Pt2Ti2MoWS12 (C2, No. 5) by DFT-HSE06 => net magnetization 0.11 μB/atom
MnCo2Ge (Fm-3m, No. 225), under biaxial strain of -0.8% in the (001) plane by DFT-PBEsol => net magnetization 1.25 μB/atom [measured: unstrained MnCo2Ge (Fm-3m): saturation moment per atom = 1.245 μB (5 K, SQUID magnetometry)]
CoNi4 (R-3m, No. 166) by PBEsol+SOC => net magnetization 0.83 μB/atom
Fe3Ni (P2/m, No. 10) by PBEsol+SOC => net magnetization 2.03 μB/atom
VCo2 (Immm) by PBEsol+SOC => net magnetization 0.41 μB/atom
Cu4P2O9 (Pnma) by PBEsol+U => net magnetization 0.27 μB/atom
MoCr2AlC2 (P63/mmc, No. 194) by r²SCAN+rVV10 => net magnetization 0.63 μB/atom
molybdenum trifluoride (Pm-3m, No. 221) by AM05 => net magnetization 0.73 μB/atom
AmO2 (P42/mnm) by AM05+U => net magnetization 1.67 μB/atom
W2V2S5Te3 (P3m1) by HLE17 (remark: doubtful) => net magnetization 0.00 μB/atom
Mn3Al5 (Cmmm, No. 65) by MS-PBEl => net magnetization 0.00 μB/atom
cubic perovskite strontium nickelate by DFT-PBEsol (remark: doubtful) => net magnetization 0.26 μB/atom
cobalt metagermanate (Cmcm, No. 63), using the MnGeO3 cell parameters by vdW-DF-cx => net magnetization 0.60 μB/atom
SrCrF4 (I4/mcm, No. 140), ↑↓↑↓ spin stacking of (101) planes by LDA+U => net magnetization 0.00 μB/atom
Fe2Te3O12 (P21/c) by HISS (remark: not the ground state) => net magnetization 0.59 μB/atom
VMnFeMg (P4/nmm) by PBEsol+SOC (remark: doubtful) => net magnetization 0.86 μB/atom